First-principles data

Crystal & Space group & Case & Method & Remark & Result & measured \\
\hline
tetragonal MoPtPdNi & P4mm & (110) surface plane, t$_{film}$ = 3.8 Å & DFT (r2SCAN) & - & surface energy γ 2.3 J/m² & - \\
trigonal CuZnTe$_{2}$ & P3m1 & - & DFT (r2SCAN) & - & mean atomic volume 27 Å³ per atom & - \\
BiIn3Te6 & - & neutral Te-on-In antisite (6-fold site) in a sheet, 40-atom cell, from the pure elements & DFT (LDA) & doubtful: it includes the strain energy of another functional's geometry & energy of formation 1.2 eV & - \\
orthorhombic HfPdSi & Pnma & - & HSE12 & - & mean atomic volume 16 Å³ per atom & volume 16.05 Å³/atom (diffraction) \\
tetragonal CaCuBi & P4/nmm & Sb$_{Bi}$ defect, site fraction 1/8 & rev-vdW-DF2 & - & density of states N(E) averaged over approximately E$_{F}$ ± 0.4 eV 0.171 states/eV per atom & - \\
orthorhombic Y$_{2}$CuO$_{4}$ & Cmce & Lu$_{Y}$ defect, site fraction 1/8 & rev-vdW-DF2 & doubtful: it includes the strain energy of another functional's geometry & substitutional energy 0.2 eV & - \\
Cu13Zn3 & P-6m2 & Ga substituting for Zn (site 1 of 2), 1 in 9 & hybrid DFT (HSE06) & - & density of states N(E) averaged over approximately E$_{F}$ ± 0.4 eV 0.226 states/eV per atom & - \\
monoclinic Au$_{4}$In$_{4}$Bi$_{3}$Sb & Cm & In$_{i}^{×}$ defect, 36-atom simulation cell & DFT (r2SCAN) & - & density of states N(E) averaged over approximately E$_{F}$ ± 0.4 eV 0.395 states/eV per atom & - \\
rhombohedral Mg$_{4}$RhAu$_{2}$Ag & R$\bar{3}$m & Sn$_{Mg}$ defect (next to 3 Ag, 4 Au, 6 Mg and 1 Rh), site fraction 1/16 & PBEsol+DMFT & - & maximum long-time d-shell magnetic moment in the paramagnetic phase 0.034 μ_B; largest equal-time local magnetic moment of any d shell 0.957 μ_B & - \\
monoclinic HfWO$_{5}$ & Pm & Vac$_{O}^{×}$ defect (site 5 of 10), 28-atom simulation cell, with respect to the elemental phases & DFT (r2SCAN) & - & energy of formation 4.2 eV & - \\
hexagonal TaNb$_{3}$C$_{2}$N$_{2}$ & P$\bar{6}$m2 & - & hybrid DFT (HSE06) & - & density of states N(E) averaged over approximately E$_{F}$ ± 0.2 eV 0.337 states/eV per atom & - \\
tetragonal Zr$_{4}$NbGa$_{3}$ & I4/mcm & (101) surface plane, t$_{film}$ = 11.7 Å & DFT (r2SCAN) & - & work function Φ 3.7 eV & - \\
CaTi2WO8 & C2/m & - & hybrid DFT (HSE06) & - & formation enthalpy -2.8 eV/atom & - \\
monoclinic NaRuO$_{3}$ & C2/m & - & vdW-DF2 & - & density of states N(E) averaged over approximately E$_{F}$ ± 0.4 eV 0.511 states/eV per atom & - \\
tetragonal Ba$_{5}$Au$_{2}$Ga & I4/mcm & - & DFT (r2SCAN) & - & density of states N(E) averaged over approximately E$_{F}$ ± 0.4 eV 1.002 states/eV per atom & - \\
A15 niobium-germanium & - & Ta$_{Nb}$ defect, site fraction 1/24 & DFT (r2SCAN) & - & density of states N(E) averaged over approximately E$_{F}$ ± 0.4 eV 1.033 states/eV per atom & - \\
PtPd8As2 & P-1 & neutral Pd vacancy (next to 2 As), 33-atom cell & DFT-PBEsol & - & density of states N(E) averaged over approximately E$_{F}$ ± 0.4 eV 0.713 states/eV per atom & - \\
orthorhombic GaB$_{4}$P$_{5}$ & Imm2 & Al$_{B}$ defect (site 1 of 2), site fraction 1/12 & DSH & - & computed largest energy gap near the Fermi level 1.216 eV; computed HOMO-LUMO gap 1.216 eV & - \\
monoclinic K$_{4}$AuCuAs$_{2}$ & C2/m & Mg$_{Au}$ defect, site fraction 1/4 & r2SCAN50 & doubtful: the cell isn't fully relaxed & computed largest energy gap near the Fermi level 2.135 eV; computed HOMO-LUMO gap 0.000 eV; total magnetization of the cell 0.750 μ_B; largest on-site spin moment 0.056 μ_B & - \\
monoclinic Al$_{3}$BNP$_{3}$ & Cm & (010) surface plane, t$_{film}$ = 5.2 Å & DFT-PBEsol & - & surface energy γ 0.9 J/m² & - \\
tetragonal CrPd$_{4}$ & I4/m & (110) surface plane, t$_{film}$ = 12.9 Å & hybrid DFT (HSE06) & not the ground state & density of states N(E) averaged over approximately E$_{F}$ ± 0.2 eV 0.517 states/eV per atom; near-E$_{F}$ spin polarization 54.89 %; largest on-site spin moment 3.606 μ_B & - \\
monoclinic Mg$_{5}$Ga$_{2}$ (pentamagnesium digallide) & C2/c & (001) surface plane, t$_{film}$ = 11.3 Å & DFT (r2SCAN) & - & density of states N(E) averaged over approximately E$_{F}$ ± 0.2 eV 0.371 states/eV per atom & - \\
Fe3Co2Pt3Ni4 & Pm & Cu substituting for Ni (next to 4 Fe, 5 Ni and 3 Pt), 1 in 8 & DFT (r2SCAN) & - & density of states N(E) averaged over approximately E$_{F}$ ± 0.4 eV 0.554 states/eV per atom; near-E$_{F}$ spin polarization -45.80 %; total magnetization of the cell 33.92 μ_B; largest on-site spin moment 3.298 μ_B & - \\
tetragonal Co$_{4}$Pt$_{3}$Pd & P4/mmm & - & DFT-PBEsol & - & lattice parameter a 2.653 Å; length of lattice vector c 14.64 Å & - \\